| crystal | symmetry | method | result | observed |
|---|---|---|---|---|
| GeSe2Sn | R3m, #160 | PBE | a-axis lattice constant 4.116 Å; cell parameter along the c axis 20.98 Å; density ρ 5.653 g cm⁻³; mean nearest-neighbour distance 2.798 Å; shortest nearest-neighbor distance 2.733 Å | - |
| C54-Si2Ti | - | r2SCAN | DOS within ~0.2 eV of EF 0.343 states/eV per atom | - |
| cotunnite (PbCl2) | Pnma | r2SCAN | atomic volume 26.6 Å^3/atom | volume 25.91 Å³/atom (diffraction) |
| Hf3O8Zr | I-42m, #121 | PBEsol | density ρ 9.543 g cm⁻³; mean nearest-neighbour distance 2.069 Å; mean nearest-neighbour (NN) distance of zirconium for a coordination number of 4 2.070 Å | - |